fcc Cu, -1.6% biaxial strain in the (001) plane | RPBE | density of states within about 0.2 eV of the Fermi level: 0.298 states/eV per atom | mean Fermi velocity: 11.20 10⁵ m/s | Drude plasma energy (mean over directions): 8.966 eV | Drude plasma energy (in the basal plane): 8.944 eV | Drude plasma energy (along c): 9.008 eV | resistivity times mean free path, ρλ (mean over directions): 6.883 10⁻¹⁶ Ω m²; vs lab value: unstrained Cu (Fm-3m): plasma energy = 9.3 eV (optical constants), plasma energy = 8.9 eV, plasma energy = 8.8 eV (Drude fit to optical data)